compound; symmetry; method; remark; result; measured
Sr4H4BrCl3; I4mm; DFT-PBE; -; "mean electronic dielectric constant ε_∞ 3.597; orientationally averaged refractive index in the long-wavelength limit 1.897; birefringence (n_e − n_o) -0.004"; -
ordered Ga₀.₅In₀.₅N; C2/m, monoclinic; DFT-PBEsol; doubtful; "mean electronic dielectric constant ε_∞ 9.634; orientationally averaged refractive index in the long-wavelength limit 3.104"; -
hafnium germanate (HfGeO₄); Cmmm, orthorhombic; DFT-r2SCAN; -; "mean electronic dielectric constant ε_∞ 4.320; orientationally averaged refractive index in the long-wavelength limit 2.078"; -
bismuth pentafluoride (BiF₅); I4/m, tetragonal; PBE+D3(BJ); -; "mean electronic dielectric constant ε_∞ 2.679; orientationally averaged refractive index in the long-wavelength limit 1.637"; -
hafnium tetrachloride (HfCl₄); P2/c, monoclinic; PBE+D3(BJ); -; mean electronic dielectric constant ε_∞ 3.241; -
ordered Mg₀.₅Zn₀.₅Se; P4̄m2, tetragonal; DFT-PBEsol; -; "mean electronic dielectric constant ε_∞ 5.932; orientationally averaged refractive index in the long-wavelength limit 2.436"; -
Y3In2Al3N8; Cm; DFT-PBEsol; -; mean electronic dielectric constant ε_∞ 8.602; -
YScF6; Fm-3m; DFT-PBEsol; -; "mean electronic dielectric constant ε_∞ 2.104; orientationally averaged refractive index in the long-wavelength limit 1.451; birefringence (n_e − n_o) 0.000"; -
Mg₄AsCl₅; P6̄2m, hexagonal; DFT-PBEsol; -; "mean electronic dielectric constant ε_∞ 3.497; orientationally averaged refractive index in the long-wavelength limit 1.870; birefringence (n_e − n_o) 0.087"; -
RbKZn2F6; Fm-3m; DFT-PBE; -; "mean electronic dielectric constant ε_∞ 2.416; orientationally averaged refractive index in the long-wavelength limit 1.554; birefringence (n_e − n_o) 0.000"; -
Sc₂MgO₄; Fd3̄m, cubic; DFT-PBEsol; -; "mean electronic dielectric constant ε_∞ 4.030; orientationally averaged refractive index in the long-wavelength limit 2.007; birefringence (n_e − n_o) 0.000"; -
ordered Mg₀.₅Cd₀.₅S₀.₅Se₀.₅; P3m1, trigonal; DFT-PBEsol; -; "mean electronic dielectric constant ε_∞ 5.573; orientationally averaged refractive index in the long-wavelength limit 2.361"; -
zinc rhodium oxide (ZnRh₂O₄); Fd3̄m, cubic; DFT-PBE; doubtful; "mean electronic dielectric constant ε_∞ 8.919; orientationally averaged refractive index in the long-wavelength limit 2.986"; -
Ba2ZrTiO6; P4mm; DFT-PBE; -; "mean electronic dielectric constant ε_∞ 5.247; orientationally averaged refractive index in the long-wavelength limit 2.291; birefringence (n_e − n_o) -0.099"; -
HfSnSiGeO₈; I4̄m2, tetragonal; DFT-PBEsol; -; "mean electronic dielectric constant ε_∞ 4.205; orientationally averaged refractive index in the long-wavelength limit 2.051; birefringence (n_e − n_o) 0.083"; -
HfSnO₄; P4̄m2, tetragonal; DFT-PBE; -; "mean electronic dielectric constant ε_∞ 5.259; orientationally averaged refractive index in the long-wavelength limit 2.293"; -
ordered Sn₀.₅Ge₀.₅O₂; Pnc2, orthorhombic; DFT-PBEsol; -; "mean electronic dielectric constant ε_∞ 4.800; orientationally averaged refractive index in the long-wavelength limit 2.191"; -
silver perrhenate (AgReO₄); I4₁/a, tetragonal; DFT-PBEsol; -; "mean electronic dielectric constant ε_∞ 5.334; orientationally averaged refractive index in the long-wavelength limit 2.310"; -
Pb₂SeSO₆; Pm, monoclinic; DFT-PBEsol; -; "mean electronic dielectric constant ε_∞ 4.748; orientationally averaged refractive index in the long-wavelength limit 2.179"; -
B2 cesium bromide; -; DFT-PBE; -; "mean electronic dielectric constant ε_∞ 3.134; orientationally averaged refractive index in the long-wavelength limit 1.770; birefringence (n_e − n_o) 0.000"; electronic permittivity 2.78 (square of refractive index), refractive index 1.66
ordered KI₀.₇₅Cl₀.₂₅; Im3̄m, cubic; DFT-PBEsol; -; "mean electronic dielectric constant ε_∞ 3.204; orientationally averaged refractive index in the long-wavelength limit 1.790; birefringence (n_e − n_o) 0.000"; -
magnesium oxide (MgO); Fm3̄m, cubic; DFT-PBEsol; -; "mean electronic dielectric constant ε_∞ 3.164; orientationally averaged refractive index in the long-wavelength limit 1.779; birefringence (n_e − n_o) 0.000"; electronic permittivity 2.945, refractive index 1.736 (mean index)
rock-salt sodium chloride; -; DFT-PBE; -; "mean electronic dielectric constant ε_∞ 2.485; orientationally averaged refractive index in the long-wavelength limit 1.576; birefringence (n_e − n_o) 0.000"; electronic permittivity 2.34, refractive index 1.53 (yellow light)
CsKS3; Cmc21; DFT-PBEsol; -; "mean electronic dielectric constant ε_∞ 4.183; orientationally averaged refractive index in the long-wavelength limit 2.045"; -
Zr₂AsP₃S₁₂; Pm, monoclinic; DFT-PBE; -; "mean electronic dielectric constant ε_∞ 6.349; orientationally averaged refractive index in the long-wavelength limit 2.520"; -
cubic perovskite cesium cadmium chloride; -; DFT-PBEsol; -; "mean electronic dielectric constant ε_∞ 3.571; orientationally averaged refractive index in the long-wavelength limit 1.890; birefringence (n_e − n_o) 0.000"; CsCdCl3 (P63/mmc): refractive index 1.75 (at 589 nm, along c, grain immersion in white light)
ordered Si₂.₅Ge₀.₅N₄; R3̄m, rhombohedral; DFT-PBE; -; mean electronic dielectric constant ε_∞ 5.580; -
InGaO3; R3c; DFT-PBEsol; -; "mean electronic dielectric constant ε_∞ 4.784; orientationally averaged refractive index in the long-wavelength limit 2.187"; -
ordered MgS₀.₅Te₀.₅; P6̄m2, hexagonal; DFT-PBE; doubtful; "mean electronic dielectric constant ε_∞ 7.202; orientationally averaged refractive index in the long-wavelength limit 2.684"; -
BNbO₄; I4₁/amd, tetragonal; DFT-PBE; -; "mean electronic dielectric constant ε_∞ 5.962; orientationally averaged refractive index in the long-wavelength limit 2.442; birefringence (n_e − n_o) -0.023"; -
ordered Mg₂Sn₀.₅Si₀.₅O₄; F4̄3m, cubic; DFT-PBEsol; -; "mean electronic dielectric constant ε_∞ 3.394; orientationally averaged refractive index in the long-wavelength limit 1.842; birefringence (n_e − n_o) 0.000"; -
AlSiGeTaO₈; I4̄m2, tetragonal; DFT (LDA); -; "mean electronic dielectric constant ε_∞ 4.302; orientationally averaged refractive index in the long-wavelength limit 2.074; birefringence (n_e − n_o) 0.136"; -